Calculated properties

Crystal & Space group & Method & Remark & net spin moment [Bohr magnetons per atom] & experimental value \\
\hline
LaK$_{6}$Sb$_{3}$ & C2/m, monoclinic & r2SCAN+rVV10 & - & 0.00 & - \\
Ti$_{3}$B$_{2}$ & P4/mbm, tetragonal & r²SCAN & - & 0.00 & - \\
γ'-MoC & - & r²SCAN & - & 0.00 & - \\
SiNBr & Iba2, orthorhombic & r²SCAN & - & 0.00 & - \\
PdLaAs & P6$_{3}$/mmc, hexagonal & r²SCAN & - & 0.00 & - \\
Ni$_{7}$La$_{2}$ & R$\bar{3}$m, rhombohedral & r²SCAN & the magnetic order is undecided & 0.15 & Ni7La2 (P63/mmc): saturation moment per atom 0.08556 μB (in a saturating field, 4.2 K, magnetisation extrapolated from high field) \\
AgTlTe & Pnma, orthorhombic & r2SCAN+rVV10 & - & 0.00 & - \\
Fe$_{2}$TlNa$_{3}$O$_{6}$ & C2/m, monoclinic & r2SCAN+U & - & 0.00 & - \\
Cu$_{11}$Pd$_{6}$Ce$_{2}$ & R$\bar{3}$m, rhombohedral & GGA-PBE & - & 0.08 & - \\
Nb2B3 & P4/mbm & GGA-PBE & - & 0.00 & - \\
K$_{2}$Mg$_{2}$C$_{3}$O$_{9}$ & R32, rhombohedral & r2SCAN+rVV10 & - & 0.00 & - \\
Au$_{3}$IBr & Cmcm, orthorhombic & r²SCAN & - & 0.00 & - \\
BrCl & Cmcm, orthorhombic & optB86b-vdW & - & 0.00 & - \\
GaBS$_{3}$ & Cc, monoclinic & r2SCANh & - & 0.00 & - \\
IrRbF$_{8}$ & C2, monoclinic & r²SCAN & - & 0.00 & - \\
NiTaP$_{2}$ & Pnma, orthorhombic & GGA-PBE & - & 0.00 & - \\
Rb4GeO4 & P21/c & r²SCAN & - & 0.00 & - \\
FeNiY$_{2}$O$_{6}$ & P2$_{1}$/c, monoclinic & r2SCAN+U & the magnetic order is undecided & 0.60 & - \\
Al$_{2}$Fe$_{3}$Ag$_{5}$Se$_{10}$ & Pm, monoclinic & r²SCAN & - & 0.00 & - \\
InY$_{3}$B & Pm$\bar{3}$m, cubic & r²SCAN & - & 0.00 & - \\
Sn$_{2}$Y$_{3}$Si & Cmcm, orthorhombic & r²SCAN & - & 0.00 & - \\
Ag$_{4}$La$_{3}$Si$_{4}$ & Immm, orthorhombic & r²SCAN & - & 0.00 & - \\
NbIrSr$_{2}$O$_{6}$ & P2$_{1}$/c, monoclinic & r²SCAN & - & 0.00 & - \\
Ti$_{2}$FeNaO$_{6}$ & Amm2, orthorhombic & r²SCAN & - & 0.00 & - \\